{"formula": "bismuth indium gallium oxide Bi2InGaO6", "sg": "P-6m2, No. 187", "xc": "DFT-PBE", "directional harmonic mean hole mass ⟨1/mh*⟩⁻¹ [mₑ]": 1.384, "isotropic shear modulus μ (Hill approximation) [GPa]": 42.22, "VRH Young's modulus [GPa]": 114.6, "c11 [GPa]": 173.4, "c12 [GPa]": 110.9}
{"formula": "silicon(IV) oxide", "sg": "Pna21, No. 33", "case": "-1.5% uniaxial deformation along [001]", "experiment": "unstrained SiO2 (P3221): volume = 12.57 Å³/atom (diffraction)", "xc": "MACE-MPA-0 (machine-learned potential)", "volume [Å^3/atom]": 15}
{"formula": "HfWO5", "sg": "I4mm", "xc": "PET-OMAD-S (machine-learned potential)", "remark": "without LO-TO splitting", "highest Γ-point phonon frequency [cm^-1]": 1019}
{"formula": "MgCd2Zn3O6", "sg": "Cm", "case": "+3.6% biaxial strain in the (100) plane", "xc": "DFT-PBEsol", "electron effective mass m* [mₑ]": 0.11}